Computed values

CuAcTeO6 [P312, No. 149], +2.4% shear strain between [11-20] and [0001] / r²SCAN+rVV10 / largest spin moment on one atom: 1.035 μB / energy relative to the unstrained cell: 1.547 meV/atom / shear stress: 1.517 GPa
Zn4Mn2MgO7 [R3m, No. 160], on the lattice of MgCd2Zn4O7 / HSE03 / largest spin moment on one atom: 4.286 μB
MoGaO3 [P21/m] / rVV10 (remark: not the ground state) / largest spin moment on one atom: 2.527 μB
VCrBa2SO5 [I4mm, No. 107] / PBEsol+SOC (remark: not the ground state) / largest spin moment on one atom: 2.621 μB / largest orbital moment on one atom, in size: 0.048 μB
gadolinium disilicate [C2/m, No. 12], at 20 GPa / BEEF-vdW / largest spin moment on one atom: 6.760 μB
spinel V2MgO4, +3% biaxial strain in the (001) plane / HSE06 hybrid DFT (remark: not the ground state) / largest spin moment on one atom: 1.866 μB; vs experiment: V2MgO4 (Fd-3m): ordered moment 0.47 μB (for V, the component along c, at a low temperature, by neutron diffraction, on a single crystal)
HfMn2GeN4 [Cm, No. 8] / HSE06 hybrid DFT (remark: not the ground state) / largest spin moment on one atom: 4.186 μB
CrRb2H5 [P4/mmm, No. 123] / optPBE-vdW (remark: not the ground state) / largest spin moment on one atom: 2.892 μB
CrYF6 [Fm-3m, No. 225], on the lattice of YTiF6 / GGA-PBEsol / largest spin moment on one atom: 2.520 μB
GdNaSe2 [R-3m, No. 166] / HSE06 hybrid DFT / largest spin moment on one atom: 7.035 μB
MnTiF6 [P-1] / GGA-PBEsol / largest spin moment on one atom: 4.285 μB
ZnNiBaCl6 [P312, No. 149] / PBEsol+SOC / largest spin moment on one atom: 1.446 μB / largest orbital moment on one atom, in size: 0.141 μB
La2CrNiO6 [R-3] / r2SCAN meta-GGA / largest spin moment on one atom: 1.977 μB
CoVO3 [Cmcm] / HISS / largest spin moment on one atom: 2.660 μB
MnSiO3 [R-3], on the lattice of MnGeO3 / GGA-PBEsol / largest spin moment on one atom: 4.210 μB
MoN2F4 [P-1, No. 2], -1.6% uniaxial strain along [100] / rMS-RPBEl / largest spin moment on one atom: 1.740 μB
CsOsF6 [R-3], +3% uniaxial strain along [1-100], other dimensions held / GGA-PBEsol / largest spin moment on one atom: 1.587 μB
TbCsS2 [P6_3/mmc, No. 194] / r2SCAN meta-GGA / largest spin moment on one atom: 5.944 μB
Nb2FePb3O9 [P-3m1, No. 164], on the lattice of Ba3FeNb2O9 / HSE06 hybrid DFT / largest spin moment on one atom: 3.709 μB
Fe3Sr2O5 [Cmmm, No. 65] / HSE06 hybrid DFT / largest spin moment on one atom: 3.571 μB
Fe2LiIO6 [R3, No. 146], on the lattice of LiNi2IO6 / r2SCAN meta-GGA / largest spin moment on one atom: 3.865 μB
Ir2RuVO8 [Immm, No. 71] / HSE12s (remark: doubtful) / largest spin moment on one atom: 1.070 μB
1T-NiLi2O2 / BLYP / largest spin moment on one atom: 1.531 μB
MnCd2I5Cl [Cm, No. 8], +3% uniaxial strain along [100], other dimensions held / DSH / largest spin moment on one atom: 4.705 μB
MoZnInF6 [P312] / HSE06 hybrid DFT / largest spin moment on one atom: 2.008 μB
GdSiO [C2/m, No. 12], +1% uniaxial strain along [11-20] / r²SCANh / largest spin moment on one atom: 6.938 μB / energy relative to the unstrained cell: 0.943 meV/atom / uniaxial stress, positive in tension: 1.697 GPa
BaSrLaRuO6 [R3], -1.5% uniaxial strain along [11-20] / r2SCAN meta-GGA (remark: not the ground state) / largest spin moment on one atom: 1.818 μB / energy relative to the unstrained cell: 0.230 meV/atom / uniaxial stress, positive in tension: 0.091 GPa
MoKCs2I6 [Fm-3m, No. 225] / AM05 / largest spin moment on one atom: 2.374 μB
PbRuTeO6 [P312], at 10 GPa / HSE06 hybrid DFT / largest spin moment on one atom: 1.274 μB
GdNbO4 [I41/amd], on the lattice of GdVO4 / PBEsol+SOC / largest spin moment on one atom: 6.735 μB / largest orbital moment on one atom, in size: 0.013 μB
CuC4N2H4Cl2 [C2/m, No. 12] / PBEsol+SOC / largest spin moment on one atom: 0.511 μB / largest orbital moment on one atom, in size: 0.019 μB
Cr4MnCaSe8 [F-43m, No. 216], +0.5% uniaxial strain along [111] / HISS / largest spin moment on one atom: 4.612 μB / energy relative to the unstrained cell: 0.138 meV/atom / uniaxial stress, positive in tension: 0.388 GPa